First-principles data

4H-SnS2 (P63mc), at 8 GPa by DFT (LDA) -> calculated smallest valence-to-conduction band gap at the same k-point 0.960 eV; vs lab value: SnS2 (P-3m1) at ambient pressure: smallest direct gap 2.88 eV (optical measurement)
Fe3NiO6 (Cmmm), -1.5% uniaxial deformation along [001] by PET-OMat-S (machine-learned potential) -> strain energy per atom 1.657 meV atom⁻¹, uniaxial stress (tension positive) -3.200 GPa
Sc2Sr2O5 (P4/mmm), -3% uniaxial deformation along [100] by DFT-r2SCAN -> electron effective mass m* 0.75 m0
CrO2Cl2 (P2_1), pressure: 1.5 GPa by rev-vdW-DF2 -> calculated E_gap 1.94 eV
Al3GaAs4 (R3m), -3% biaxial strain in (0001), no Poisson relaxation by DFT-PBEsol -> strain energy per atom 24.75 meV atom⁻¹, average in-plane stress (σxx + σyy)/2 (tensile > 0) -6.092 GPa
Zr8C4O (P-4m2) by DFT-PBEsol -> formation energy from the elements -1.03 eV atom⁻¹
tetragonal TiSnO3 (P4mm) by DFT-PBEsol -> ΘD (elastic) 373.2 K
BaSeP2O8 (C2/m) by r²SCANh -> calculated E_gap 4.26 eV